Simulation summary

At the PBEsol+D3 level, C4H4O2 in P21 (+2% equibiaxial strain in (001)) shows a computed band gap Eg of 3.60 eV.
According to PBEsol, Al3InBN5 in Cm has a computed band gap Eg of 2.15 eV.
At the HSE06 level, Bi3SbTe6 in R-3m (pressurized to 4 GPa) shows a computed band gap Eg of 0.45 eV.
According to LMBJ, AlGaHg2Cl4 in Cm has a computed band gap Eg of 0.85 eV.
According to PBE0@PBE, β-beryllia (+0.5% equibiaxial strain in (001)) has a computed band gap Eg of 9.72 eV. When unstrained BeO (P63mc) is measured, the band gap is 10.6 eV.
At the HSE06 level, Sn5Pd4Co in P4/mmm shows a computed band gap Eg of 0.00 eV.
According to DD-r²SCANH, Cd3Mg2SSe4 in Imm2 has a computed band gap Eg of 2.82 eV.
According to HISS+SOC, Li2Au2La in I4/mmm has a computed band gap Eg of 0.00 eV.
At the HSE06 level, Al3Sr3Si2SbO14 in P321 (-1.5% equibiaxial strain in (0001)) shows a computed band gap Eg of 6.11 eV.
At the PBEsol level, NiZrSi2 in Cmcm shows a computed band gap Eg of 0.00 eV.
According to HSE06, Sn6Ge5Si5 in P3m1 (-1% equibiaxial strain in (0001)) has a computed band gap Eg of 0.00 eV.
According to HSE06, NaBiS2 (sodium bismuth sulfide) in R3m has a computed band gap Eg of 1.88 eV. Measurements on NaBiS2 (alloy, Fm-3m) find a band gap of 1.4 eV (nanostructure, optical absorption).
According to HSE06, TaZrK2O6 in Fm-3m ((001)-plane biaxial strain: +2.25%, cell clamped out of plane) has a computed band gap Eg of 0.00 eV.
At the HSE12s level, HgCd3S4 in Pmm2 shows a computed band gap Eg of 1.71 eV.
According to HSE06, PtRh2Sc3 in P4/mmm (-3% equibiaxial strain in (001)) has a computed band gap Eg of 0.00 eV.
At the HSE06 level, GaInAl4P4As2 in Cm (under uniaxial strain of +3% in the [001] direction) shows a computed band gap Eg of 2.01 eV.